Calculated properties

Experimentally, AgBr (Fm-3m) has a longitudinal speed of sound of 3.06 km/s (low temperature, LA phonon velocity near zone centre) and a Debye temperature of 144 K. When rock-salt silver bromide is calculated with rVV10, the longitudinal sound velocity is 3.07 km/s, the v_T is 1.27 km/s and the T_Debye is 145 K.
Experiment gives Ir2Sc (Fd-3m) a formation enthalpy of -199 kJ/mol (by direct synthesis calorimetry). When cubic Laves phase Ir2Sc is calculated with r²SCAN, corrected for spin-orbit coupling, the E_f is -0.82 eV per atom.
In experiments on CaTa2O6 (Pnma), a = 11.068, b = 7.505, c = 5.378 Å (diffraction, on the paper's own axes). We ran r²SCANh on CaTa2O6 (space group Pnma) and found that its lattice constant a is 11.071 Å, its b-axis lattice constant is 7.491 Å and its cell parameter along the c axis is 5.356 Å.
When MnI2 (space group P-3m1) is calculated with DFT (PBE) (remark: in its own antiferromagnetic order), the magnetic moment per atom is 0.00 μB/atom.
Measurements on V4O7 (P-1) find a = 5.504 Å (four-circle X-ray diffraction, on the paper's own axes). When Magnéli phase tetravanadium heptoxide is calculated with r²SCAN+rVV10, the lattice constant a is 5.528 Å, the b-axis lattice constant is 6.750 Å, the cell parameter along the c axis is 6.952 Å, the unit-cell parameter α is 64.44 deg, the unit-cell angle β is 70.34 deg and the lattice angle γ is 75.22 deg.
As measured, YFeO3 (Pnma) has a band gap of 2.6 eV (n-type). When orthorhombic yttrium orthoferrite (space group Pnma, no. 62) is calculated with HSE06+D3, the calculated min. direct gap is 3.63 eV.
In experiments on AgInSe2 (I-42d), the band gap is 1.24 eV (chalcopyrite). We ran LC-ωPBE on chalcopyrite silver indium selenide (geometry: r2SCAN-rVV10) and found that its calculated bandgap energy is 5.36 eV.
Measurements on Ti2GeC (P63/mmc) find a Debye temperature of 728 K (211 MAX phase, from elastic constants). When MAX-phase Ti2GeC is calculated with PBE0, the T_Debye is 642 K.
We ran G0W0@PBE on Na2Te (space group Fm-3m) (on the r2SCAN+rVV10 structure) and found that its calculated bandgap energy is 3.64 eV.
We ran B3LYP on spinel manganese ferrite and found that its C33 is 224 GPa, its C44 is 88.7 GPa and its C66 is 88.7 GPa.
When orthorhombic LaGaO3 (space group Pnma) is calculated with r2SCAN meta-GGA, the G_iso is 89.0 GPa, the effective isotropic Young modulus Y is 229 GPa, the isotropic Poisson's ratio is 0.287, the C11 is 289 GPa, the C12 is 108 GPa and the C13 is 113 GPa.
As measured, CdTmCsTe3 (Cmcm) has a band gap of 2.01 eV (orthorhombic). When CdTmCsTe3 (space group Cmcm, no. 63) (geometry: r2SCAN-rVV10) is calculated with r²SCAN0 (remark: 4f levels left out), the calculated bandgap energy is 3.09 eV.